[HSE06] TlAuF4 (I4/mcm): formation energy = -1.46 eV atom⁻¹
[r²SCAN+rVV10] BaAu2F4 (P4/mmm): formation energy = -2.21 eV atom⁻¹
[PBE] Ru4Pt5Pb (Cmmm): formation energy = 0.01 eV atom⁻¹
[HSEsol] Na3AuSe2 (R-3c): formation energy = -0.96 eV atom⁻¹
[r²SCAN+rVV10] Zr3Pt3As4 (I-43d): formation energy = -1.00 eV atom⁻¹
[r2SCAN] HfHg (Pm-3m): formation energy = -0.04 eV atom⁻¹
[PBE] BaBiO2I (Cmcm): formation energy = -1.84 eV atom⁻¹
[r2SCAN] CZTS (Cu2ZnSnS4) (I-42m): formation energy = -0.57 eV atom⁻¹ [lab value: Cu2ZnSnS4 (I-4): formation enthalpy = -467.6 kJ/mol]
[PBE] Fe3Co3Ga2 (Pn-3m): formation energy = -0.18 eV atom⁻¹
[PBE] K3MoN3 (C2/m): formation energy = -0.34 eV atom⁻¹
[r²SCAN+rVV10] K2Cr(BO3)2 (R-3m): formation energy = -2.38 eV atom⁻¹
[r2SCAN] LaCo8BeSi4 (I4/mcm): formation energy = -0.42 eV atom⁻¹
[r²SCAN+rVV10] Ag17Te2 (P-3), treated as non-magnetic: formation energy = 0.01 eV atom⁻¹
[r²SCAN+U] Ba2MnSiO6 (Pmc21): formation energy = -2.87 eV atom⁻¹
[r2SCAN] V2CoB2 (P4/mbm): formation energy = -0.69 eV atom⁻¹
[r2SCAN] Li2PtP (P63/mmc): formation energy = -0.81 eV atom⁻¹
[r2SCAN] Li3Bi2O2F5 (Cmc21): formation energy = -2.53 eV atom⁻¹
[r²SCAN+rVV10] TlHgF3 (Pnma), treated as non-magnetic: formation energy = -1.75 eV atom⁻¹
[r²SCAN+U] Fe2OF4 (P2/m): formation energy = -2.39 eV atom⁻¹
[r2SCAN] KClF2 (P4/mmm): formation energy = -1.77 eV atom⁻¹
[r2SCAN] Tl2AgGaF6 (I4/m): formation energy = -2.23 eV atom⁻¹
[PBE] CrTi2O5 (Cmcm): formation energy = -2.64 eV atom⁻¹
[r2SCAN] LiSr2IO6 (C2/m): formation energy = -2.03 eV atom⁻¹
[r²SCAN+U] K2Ni2F9 (P-3m1): formation energy = -2.13 eV atom⁻¹